| Crystal | Symmetry | System | Method | Remark | Result | experimental value |
|---|---|---|---|---|---|---|
| In2Eu | Imma, No. 74 | - | MACE-MPA-0 (machine-learned potential) | - | volume 28.7 Å3/atom | In2Eu (P63/mmc): volume = 28.11 Å³/atom (diffraction) |
| PtSn2S4Se2 | C2/m, No. 12 | - | rVV10 | - | E_form -0.46 eV atom⁻¹ | - |
| GaAl4As4Sb | Imm2 | -1.5% biaxial strain in the (001) plane | MACE-MPA-0 (machine-learned potential) | - | strain-induced change in total energy 2.992 meV atom⁻¹; ⟨σ∥⟩ (tension positive) -1.354 GPa | - |
| CBr3F | Pnma, No. 62 | at a pressure of 4.5 GPa | HSE06+D3(BJ) | - | calculated min. direct gap 4.671 eV; directional harmonic mean hole mass ⟨1/mh*⟩⁻¹ 1.623 m₀ | - |
| Ag6RbCsTe4 | C2/m, No. 12 | +1.6% [001] uniaxial strain | r2SCAN | doubtful: the result may have an error that comes from the set-up or the analysis | directional harmonic mean hole mass ⟨1/mh*⟩⁻¹ 0.552 m₀ | - |
| Ag8TaZr | Cmmm, No. 65 | - | MACE-MPA-0 (machine-learned potential) | - | lowest zone-centre optic mode frequency (negative when imaginary) 56.83 cm^-1 | - |
| Zn3Cd2S2Te3 | R3m, No. 160 | +1% equibiaxial strain in (0001) | PBEsol | doubtful: the gap is so narrow that the bands may be crossed or inverted | calculated band gap 0.11 eV | - |
| Ca3Al3Sn2NbO14 | P321 | - | HSE06 | - | calculated min. direct gap 4.867 eV | - |
| Bi2SrSe6 | P-31m, No. 162 | - | PBEsol | - | DOS within ~0.2 eV of EF 0.506 states/eV per atom | - |
| KCsI2O6 | Pm, No. 6 | +1.5% equibiaxial strain in (001) | HSE06 | - | lattice parameter a 4.648 angstrom; b 6.586 angstrom; unit-cell edge length c 6.524 angstrom; mass density 4.341 g/cm³; average nearest-neighbor distance 2.050 angstrom; min. K–1NN distance 2.922 angstrom | - |
| RuNi2Al3 | P4/mmm | - | LDA | - | DOS within ~0.2 eV of EF 0.373 states/eV per atom | - |
| spinel Ga2ZnO4 | - | - | HSE06 | - | E_onset (α = 10 μm⁻¹) 4.790 eV; 589 nm reflectivity 10.16 %; 589 nm refractive index 1.936; extinction coefficient at 589 nm 0.000; 193 nm refractive index 2.151; extinction coefficient at 193 nm 0.308 | refractive index = 1.936 (spinel, single crystal, at 800 nm, ellipsometry) |
| MgHCl | P63/mmc | - | vdW-DF-cx | - | calculated min. direct gap 3.206 eV | - |
| TiTa2HfO8 | P2/m, No. 10 | - | PBEsol | doubtful | 589 nm reflectivity 5.562 %; 589 nm refractive index 1.613; extinction coefficient at 589 nm 0.068; 193 nm refractive index 1.928; extinction coefficient at 193 nm 1.139 | - |
| YCdAsO | P4/nmm | - | PBEsol | - | E_form -1.78 eV atom⁻¹ | - |
| Lu3O4I | P4/mmm, No. 123 | - | r2SCAN | - | mass density 8.665 g/cm³; average nearest-neighbor distance 2.341 angstrom; lattice parameter a 3.878 angstrom; unit-cell edge length c 9.122 angstrom; average of the 20 shortest interatomic distances from the I site 3.719 angstrom | - |
| C5FeO5 | C2/c, No. 15 | -2.4% equibiaxial strain in (100) | HSE06+D3 | - | volume 15.4 Å3/atom | unstrained C5FeO5 (C2/c): volume = 16.01 Å³/atom (diffraction) |
| CsNa2P | Pmmn | - | PBEsol | - | E_form -0.29 eV atom⁻¹ | - |
| V3Cr | P4/nmm, No. 129 | - | PBEsol | - | DOS within ~0.2 eV of EF 1.310 states/eV per atom | - |
| InB3N2P2 | Pm, No. 6 | - | PET-MAD-S 1.6 (machine-learned potential) | - | E_form -0.27 eV atom⁻¹ | - |
| In2Ca3O6 | I4/mmm, No. 139 | at a pressure of 3 GPa | LDA | - | volume 13.5 Å3/atom | - |
| BNH5Br | Cmc21, No. 36 | - | HSE06+D3 | - | volume 11.0 Å3/atom | - |
| CsSbF4 | C2 | on the lattice of CsAsF4 | r2SCAN | doubtful | directional harmonic mean hole mass ⟨1/mh*⟩⁻¹ 3.860 m₀ | - |
| Zn3HgSe2Te2 | R3m, No. 160 | - | LDA | doubtful: it includes the strain energy of another functional's geometry | E_form -0.27 eV atom⁻¹ | - |